First-principles data

At the HSE06@PBE level, the (010) surface of BaGa2As2 (P21/c) (9.9 Å film) shows a VBM depth below vacuum of 3.7 eV.

At the GGA-PBE level, the (11-20) facet of trigonal ordered Mg0.5Zn0.5O (P3m1, #156) (8.2 Å thick layer) shows a VBM depth below vacuum of 5.8 eV.

According to HSE06@PBE, a 2D slab of monoclinic MoSeTe (C2/m, #12) (1L) has a VBM depth below vacuum of 5.1 eV.

At the GGA-PBEsol level, the (100) facet of tetragonal zirconium oxide (ZrO2) (P42/nmc, #137) (5.4 Å thick layer) shows a VBM depth below vacuum of 5.0 eV.

At the GGA-PBEsol level, the (010) surface of HfTiSe4 (Pc) (12.9 Å film) shows a VBM depth below vacuum of 5.7 eV.

According to MS2, the (010) facet of monoclinic PbSO3 (P21/m, #11) (8.0 Å thick layer) has a VBM depth below vacuum of 6.1 eV.

At the GGA-PBE level, a (100) film of NaZnSb (about 9 Å thick, with Sn for the outermost Zn) shows a VBM depth below vacuum of 3.7 eV.

According to r²SCAN, a (11-20)-cut slab of lithium indium sulfide (LiInS2) (thickness: approx. 8 Å, indexing: ordered cell, substitution: Te for outermost S) has a VBM depth below vacuum of 6.1 eV.

According to r²SCAN+D3(BJ), a 2D slab of δ-GaSe (P63mc, #186) (1L) has a VBM depth below vacuum of 6.1 eV. When GaSe (phase not stated) is measured, the ionisation energy is 5.4 eV.

At the PBE+rVV10L level, the (001) facet of B1 BaSe (13.1 Å thick layer) shows a VBM depth below vacuum of 4.2 eV. Experimentally, BaSe (cubic, Fm-3m) has an ionisation energy of 4.7 eV (298 K, photoelectric threshold).

According to PBE+D3(BJ), a 2D slab of rhombohedral Bi2Te2Se (R-3m, #166) (3L) has a VBM depth below vacuum of 5.0 eV.

At the GGA-PBE level, a 2D slab of rhombohedral ordered GaTe0.5Se0.5 (R3m, #160) (3L) (remark: doubtful) shows a VBM depth below vacuum of 4.5 eV.

At the BLYP level, a 2D slab of strontium lead tin oxide (SrPb2Sn3O6) (remark: doubtful) shows a VBM depth below vacuum of 2.5 eV.

According to LDA, a 2D slab of rhombohedral AgP2BiSe6 (R-3, #148) (4L) has a VBM depth below vacuum of 5.7 eV.

At the GGA-PBE level, the (11-20) surface of CdHgSSe (R3m) (4.3 Å film) shows a VBM depth below vacuum of 5.7 eV.

At the GGA-PBEsol level, the (110) facet of B2 CsI (6.4 Å thick layer) shows a VBM depth below vacuum of 5.0 eV. In experiments on CsI (Pm-3m), the ionisation energy is 6.45 eV (photoelectric threshold).

At the LDA level, a 2D slab of ordered Zr0.75Hf0.25Se2 (remark: doubtful) shows a VBM depth below vacuum of 6.0 eV.

At the GGA-PBEsol level, the (010) facet of monoclinic ordered Zr0.5Ti0.5O2 (P21/m, #11) (3.6 Å thick layer) shows a VBM depth below vacuum of 7.8 eV.

At the r²SCAN+D3(BJ)-ATM level, a sheet of Ti4N4Cl3Br (Fmm2) (1 layer) (remark: doubtful) shows a VBM depth below vacuum of 6.8 eV.

At the HSE level, a 2D slab of 2H-WSSe (2L) (remark: doubtful) shows a VBM depth below vacuum of 4.6 eV.

At the r²SCAN+D3(BJ) level, a 2D slab of tetragonal SrBiS2F (P4/nmm, #129) (1L) shows a VBM depth below vacuum of 5.3 eV.

At the LDA level, the (110) facet of monoclinic ordered PbS0.4Se0.6 (C2/m, #12) (16.4 Å thick layer) shows a VBM depth below vacuum of 4.8 eV.

According to HSE06@PBE, the (001) facet of monoclinic ordered GaP0.5As0.5 (C2/m, #12) (6.7 Å thick layer) has a VBM depth below vacuum of 5.3 eV.

According to GGA-PBEsol, the (11-20) surface of GaAlP2 (P3m1) (9.6 Å film) has a VBM depth below vacuum of 5.6 eV.

According to r²SCAN+D4, a 2D slab of tetradymite-type Sb2SeTe2 (3L) has a VBM depth below vacuum of 4.7 eV.

At the PBE+D3(BJ) level, a (001)-cut slab of potassium iodide (KI) (ca. 10 Å thick) shows a VBM depth below vacuum of 5.7 eV.

At the GGA-PBE level, the (11-20) surface of CuPt-ordered GaAlAs2 (R3m) (6.0 Å film) shows a VBM depth below vacuum of 5.2 eV.

According to HSE06@PBE, the (010) surface of InGaN2 (Pmc21) (17.5 Å film) has a VBM depth below vacuum of 5.9 eV.

At the GGA-PBEsol level, the (001) surface of cubic Na3SbSe4 (I-43m) (18.5 Å film) shows a VBM depth below vacuum of 5.6 eV.

At the GGA-PBE level, the (001) facet of baddeleyite-type TiO2 (P21/c, #14) (4.9 Å thick layer) shows a VBM depth below vacuum of 7.5 eV. Measurements on TiO2 (P42/mnm) find an ionisation energy of 7.57 eV (single crystal, (001) face, UPS work function plus XPS valence-band edge).

At the LDA level, a 2D slab of monoclinic cadmium manganese chloride (CdMnCl4) (C2/m, #12) (2L) shows a VBM depth below vacuum of 6.4 eV.

At the GGA-PBE level, the (100) surface of BiCuSeO (P4/nmm) (4.0 Å film) shows a VBM depth below vacuum of 3.9 eV.